Simulation summary

Q: What does r²SCAN give for Mg2Sn7Te10 (space group P-3m1)?
A: The enthalpy of formation is -0.40 eV atom⁻¹.

Task: estimate the r²SCAN result for the zinc beryllium sulfide ZnBe2S3 (space group Cc, monoclinic).
Answer: ρ 3.11 g cm⁻³, ΔE vs. competing phases 17 meV/atom and cohesive energy of the solid 4.11 eV atom⁻¹

Task: estimate the HSE06 result for B3Ba3CaKN6 (space group R-3m, rhombohedral).
Answer: theoretical energy band gap 3.54 eV

Task: estimate the r²SCAN result for the Y-Al compound YAl2 (space group Fd-3m, cubic).
Answer: rms electron velocity at the Fermi level 4.25 10⁵ m/s, plasma frequency ω_p along a 3.70 eV, plasma frequency ω_p along b 3.70 eV and ω_p,c 3.70 eV

Task: estimate the r²SCAN result for O48OsPSi22 (space group C2, monoclinic) (remark: the magnetic order is undecided).
Answer: largest site-resolved magnetic moment 1.41 μB and saturation magnetisation μ_0M_s 0.04 T

Task: estimate the HSE06 result for Ag3VS4 (space group P-43n).
Answer: theoretical lowest direct bandgap 0.45 eV and theoretical band-gap energy (incl. SOC) 0.44 eV

Task: estimate the r²SCAN result for the hafnium mercury carbide Hf9Hg5C8 (space group C2/m, monoclinic).
Answer: elongation of the Wulff shape 1.08, flatness of the equilibrium crystal shape 4.63, percentage area of the main crystallographic form in the equilibrium habit 72 % and weighted surface energy of the Wulff shape 0.96 J m⁻²

Task: estimate the r2SCAN+rVV10 result for zinc-blende GeSi.
Answer: ρ 3.95 g cm⁻³ and cohesive energy of the solid 4.43 eV atom⁻¹

Task: estimate the r²SCAN result for a neutral vacancy on the N sublattice in B4CKN3 (space group P63/mmc, hexagonal).
Answer: change in total cell magnetization due to one vacancy 1 μB

Task: estimate the r²SCAN result for the (110) surface plane of chalcopyrite As2SiZn.
Answer: surface energy 0.77 J m⁻²

Task: estimate the r2SCAN+rVV10 result for I2SZn2 (space group P3m1, trigonal).
Answer: enthalpy of formation -0.61 eV atom⁻¹

Q: What does r²SCAN give for MoNaO6ScSr (space group Pc, monoclinic)?
A: The B_0 is 142 GPa.

Task: estimate the r2SCAN+rVV10 result for the cobalt iron niobium oxide Co3FeNb2O9 (space group P-3, trigonal).
Answer: V/N 10.7 Å3/atom

Q: What does r²SCAN give for wolframite InO4Ta (space group P2/c, monoclinic) (remark: without LO-TO splitting)?
A: The ω_max(Γ) is 820 cm⁻¹.
Experimentally, InO4Ta (P2/c) has a highest zone-centre phonon of 829 cm⁻¹ (powder, Raman scattering).

Q: What does r²SCAN give for the (10-10) surface plane of Zr-Ru-Os-Al compound Zr6Ru6OsAl (space group R-3, rhombohedral)?
A: The surface energy is 2.49 J m⁻².

Q: What does r2SCAN+rVV10 give for Sc2BiO (space group P4/nmm)?
A: The elongation of the Wulff shape is 1, the flatness of the equilibrium crystal shape is 1.34, the percentage area of the main crystallographic form in the equilibrium habit is 32 %, the weighted surface energy of the Wulff shape is 0.95 J m⁻², the E_f of a 5 nm nanoparticle is -1.906 eV atom⁻¹ and the degree of sphericity of the equilibrium crystal habit is 0.91.

Task: estimate the r²SCAN result for the gallium tantalum telluride GaTa4Te8 (space group R3m, rhombohedral).
Answer: enthalpy of formation -0.42 eV atom⁻¹

Task: estimate the r²SCAN result for Mg3Be8Al6Ge2N16 (space group P-3m1).
Answer: enthalpy of formation -1.03 eV atom⁻¹

Q: What does r²SCAN give for the (110) surface of Eu2Pa2O7 (space group Fd-3m)?
A: The surface energy is 1.07 J m⁻².

Task: estimate the r²SCAN result for the scandium indium oxide ScIn3O6 (space group Ia-3, cubic).
Answer: enthalpy of formation -2.32 eV atom⁻¹

Q: What does r²SCAN give for MgPt3ZnB (space group P213)?
A: The B_0 is 195 GPa.

Q: What does r²SCAN give for the (113) surface plane of C2NTi6 (space group P42/mnm, tetragonal)?
A: The surface energy is 2.66 J m⁻².

Q: What does r²SCAN give for Ti9In4C6 (space group P-3m1)?
A: The V/N is 14.0 Å3/atom.

Task: estimate the r²SCAN result for the (114) surface plane of Ac5B10C5Ni6Rh4 (space group I-4m2, tetragonal) (NSP calculation).
Answer: surface energy 1.35 J m⁻²

Task: estimate the r2SCAN+rVV10 result for the thorium telluride ThTe2 (space group Pnma, orthorhombic).
Answer: ρ 8.56 g cm⁻³, ΔE vs. competing phases -44 meV/atom and cohesive energy of the solid 5.21 eV atom⁻¹

Task: estimate the r²SCAN result for the (110) surface plane of tantalum ruthenium tin telluride Ta2Ru2SnTe (space group I-42d, tetragonal).
Answer: ionization energy 4.22 eV

Task: estimate the r²SCAN result for the magnesium sulfide MgS (space group P63/mmc, hexagonal).
Answer: ρ 2.65 g cm⁻³, ΔE vs. competing phases 15 meV/atom and cohesive energy of the solid 3.99 eV atom⁻¹
When MgS (Fm-3m) is measured, the density is 2.66 g/cm³ (calculated from X-ray cell) and the cohesive energy is 185 kcal/mol (298 K).

Q: What does r²SCAN give for HSi18W9 (space group I-4m2, tetragonal) (NSP calculation)?
A: The V/N is 13.0 Å3/atom.

Q: What does the study of doping limits (r2SCAN, against HSE06's band edges) give for the zinc gallium oxide Zn2Ga2O5 (space group R3m, rhombohedral)?
A: The n-type doping limit below the conduction band minimum is 0.03 eV and the E_pin(p-type) − E_VBM is 1.95 eV.

Q: What does r2SCAN+rVV10 give for the (010) surface plane of rubidium copper tantalum telluride RbCu2TaTe4 (space group Ama2, orthorhombic)?
A: The ionization energy is 4.12 eV.

Task: estimate the r2SCAN+rVV10 result for Ta10Te5Se14 (space group R3).
Answer: B_0 53 GPa

Q: What does r²SCAN give for the (001) surface plane of Mn-Fe-Co-Sn compound Mn2FeCo5Sn2 (space group I4/mmm, tetragonal)?
A: The surface energy is 0.61 J m⁻².